| Crystal | Space group | Theory | Remark | Cell volume per atom [A^3/atom] | lab value |
|---|---|---|---|---|---|
| tetragonal LaScTiIr$_2$ | I$\bar{4}$m2 | r2SCAN+D3(BJ)-ATM | - | 20.8 | - |
| RhNi3 | Pm-3m | r2SCAN+rVV10 | doubtful | 11.4 | - |
| monoclinic Ag$_2$HfS$_2$Se | C2/m | PET-OMAD-S (machine-learned potential) | - | 22.0 | - |
| MgW4Ir5 | P4/mmm | PET-OMAD-S (machine-learned potential) | - | 14.8 | - |
| MgHgZn2Se4 | I-4 | HSE06 hybrid DFT | - | 25.4 | - |
| orthorhombic Ca$_2$PdAu | Cmmm | HSE06 hybrid DFT | - | 23.3 | - |
| LaFeCoB2 | I-4m2 | DFT (PBEsol) | doubtful: it relaxed to a cell whose proportions differ from the given one's by over 8% | 13.0 | - |
| HgMnF6 | C2/m | r2SCAN+D3(BJ) | - | 12.3 | - |
| trigonal YZr$_3$C$_2$S$_2$ | P3m1 | r2SCAN meta-GGA | - | 16.3 | - |
| monoclinic Cd$_2$Zn$_4$S$_2$TeSe$_3$ | Cm | vdW-DF-C09 | - | 24.6 | - |
| MgSc2Sn2 | P4/mbm | r2SCAN meta-GGA | - | 23.3 | - |
| monoclinic Co$_4$CuAl$_5$ | C2/m | SevenNet-l3i5 (machine-learned potential) | - | 12.0 | - |
| MnAuSb | F-43m | LAK | - | 23.3 | volume = 21.58 Å³/atom (diffraction) |
| RbLiSe | P4/nmm | DFT (PBEsol) | - | 25.8 | - |
| Pb4CdTe5 | C2/m | HSE06 hybrid DFT | - | 33.2 | - |
| trigonal LaAuAsH | P3m1 | PET-OMat-S (machine-learned potential) | - | 19.0 | - |
| orthorhombic AuTaS$_3$ | Cmcm | DFT (PBEsol) | - | 17.9 | - |
| tetragonal Ti$_2$NbMo$_5$ | I4/mmm | r2SCAN meta-GGA | - | 15.9 | - |
| cubic VMnRuZn | F$\bar{4}$3m | r2SCAN meta-GGA | doubtful | 13.4 | - |
| monoclinic LiCaGaN$_2$ | P2$_1$/c | r2SCAN+D4 | - | 11.6 | - |
| tetragonal ZrTi$_2$C$_3$ | I4/mmm | PET-OMat-S (machine-learned potential) | - | 11.3 | - |
| tetragonal ScRh$_2$Si | I4/mmm | DFT (PBEsol) | - | 14.1 | - |
| monoclinic Hf$_5$ZrFe$_2$ | Cm | r2SCAN meta-GGA | - | 19.2 | - |
| monoclinic BaSrPd$_2$Te$_2$ | Pc | HSE06 hybrid DFT | - | 28.3 | - |
| monoclinic CaAgTeCl | C2/m | SevenNet-l3i5+D3(BJ) (machine-learned potential) | - | 26.1 | - |
| monoclinic LaYTaNbO$_8$ | C2 | HSE06 hybrid DFT | - | 13.0 | - |
| rhombohedral Hf$_2$C | R$\bar{3}$m | DFT (PBEsol) | - | 16.0 | - |
| monoclinic Ti$_3$Co$_2$Ni | C2/c | DFT (PBEsol) | - | 13.0 | - |
| orthorhombic Sr$_3$InAlSi$_2$ | Imm2 | DFT (PBEsol) | - | 28.0 | - |
| orthorhombic Ag$_3$AsSe$_4$ | Pmn2$_1$ | HSE06 hybrid DFT | - | 26.4 | - |
| orthorhombic Zr$_2$CuGe$_4$ | Cmcm | r2SCAN meta-GGA | - | 17.2 | - |
| Ca₆SeTeS₄ | C2, monoclinic | HSE06 hybrid DFT | - | 25.2 | - |